{"formula": "MnP-type nickel monosilicide", "xc": "vdW-DF3-opt2", "formation energy [eV per atom]": -0.5, "experimental value": "formation enthalpy = -85.3 kJ/mol (298 K)"}
{"formula": "orthorhombic caesium lead bromide", "xc": "PBE+D3", "formation energy [eV per atom]": -1.3}
{"formula": "B11 Li6 O22 Rb5", "sg": "C2, monoclinic", "xc": "DFT-r2SCAN", "formation energy [eV per atom]": -2.5}
{"formula": "In1 P2 Se6 Tl1", "sg": "P-1, triclinic", "xc": "HSE06+D3", "remark": "D3 may have made this false", "formation energy [eV per atom]": -0.4}
{"formula": "Heusler Ni2TiGa", "sg": "Fm-3m", "xc": "PBE+D3", "formation energy [eV per atom]": -0.6, "experimental value": "formation enthalpy = -170 kJ/mol (298 K, direct reaction calorimetry)"}
{"formula": "ZB indium monophosphide", "xc": "B3LYP", "formation energy [eV per atom]": -0.4, "experimental value": "formation enthalpy = -88.7 kJ/mol, or -0.46 eV/atom (298 K)"}
{"formula": "rock-salt AgBr", "sg": "Fm-3m", "xc": "DFT-r2SCAN", "formation energy [eV per atom]": -0.4, "experimental value": "formation enthalpy = -23.99 kcal/mol (298 K)"}
{"formula": "Bi3 Cl1 O4", "sg": "C2/c, monoclinic", "xc": "vdW-DF3-opt2", "formation energy [eV per atom]": -1.4}
{"formula": "Sc3CrO6", "sg": "R-3", "xc": "DFT-r2SCAN", "formation energy [eV per atom]": -3.5}
{"formula": "chalcopyrite cadmium silicon diarsenide", "xc": "r2SCAN+D4", "formation energy [eV per atom]": -0.2, "experimental value": "formation enthalpy = -74.5 kJ/mol, or -0.193 eV/atom"}
{"formula": "CsCl-type LuPd", "sg": "Pm-3m", "xc": "rev-vdW-DF2", "formation energy [eV per atom]": -0.9}
{"formula": "Fe2 Lu1 O4", "sg": "R-3m, rhombohedral", "xc": "PBE+U", "formation energy [eV per atom]": -2.4}
{"formula": "potassium metaborate (KBO2)", "sg": "R-3c, rhombohedral", "xc": "r2SCAN+D4", "formation energy [eV per atom]": -2.5, "experimental value": "formation enthalpy = -981.6 kJ/mol (298.15 K)"}
{"formula": "Cd1 Cs1 In1 Te3", "sg": "C2/c, monoclinic", "xc": "LAK", "formation energy [eV per atom]": -0.8}
{"formula": "L12 ThRh3", "xc": "DFT-r2SCAN", "formation energy [eV per atom]": -0.7, "experimental value": "formation enthalpy = -241 kJ/mol (high-temperature direct synthesis calorimetry)"}
{"formula": "Rb3Sb2Br9", "sg": "P-3m1", "xc": "r2SCAN, corrected for spin-orbit coupling", "formation energy [eV per atom]": -1.3}